Q: What does PBE give for Al2Ta (Fm-3m, no. 225) (in the MoAl2 lattice)?
A: The calculated E_g is 0.00 eV.

Q: What does LDA give for HfO8Sn3 (P2/m, no. 10)?
A: The calculated E_g is 1.23 eV.

Q: What does vdW-DF-cx give for CoIrMo (Imma, no. 74)?
A: The calculated E_g is 0.00 eV.

Task: estimate the PW91 result for PbGeO4 (Cmmm).
Answer: calculated E_g 0.00 eV

Q: What does PBEsol give for an isolated sheet of SeTeW (both in-plane lattice constants changed by +4.5%)?
A: The calculated E_g is 0.85 eV.

Task: estimate the PBEsol result for AsBr2CsSn2 (P-6m2, no. 187).
Answer: calculated E_g 0.00 eV

Q: What does HSE06+D3(BJ) give for 2H-CuGaO2 (P6_3/mmc, no. 194) (ε_biax = +1.6% in the (0001) plane, all other strains zero)?
A: The calculated E_g is 2.07 eV.
Measurements on unstrained CuGaO2 (delafossite) find an optical gap of 3.6 eV (direct absorption edge).

Task: estimate the PBE0@PBE result for GeLi2S4Sr (I-42m, no. 121) ((001) plane strained biaxially by +0.8%).
Answer: calculated E_g 3.85 eV
Experiment gives unstrained GeLi2S4Sr (I-42m) a band gap of 3.75 eV (powder, optical absorption edge).

Q: What does r2SCAN give for 1T-HfS2?
A: The calculated E_g is 1.16 eV.
As measured, HfS2 (P-3m1) has a band gap of 1.96 eV (n-type).

Task: estimate the HSE06 result for Ba2LaO6Pa (Fm-3m, no. 225).
Answer: calculated E_g 4.94 eV

Q: What does GW (G₀W₀@LDA) give for ordered CdS0.5Te0.5 (P-4m2, no. 115)?
A: The calculated E_g is 1.16 eV.

Task: estimate the LDA result for AsGaInN (R3m, no. 160) ((0001) plane strained biaxially by -2%).
Answer: calculated E_g 0.00 eV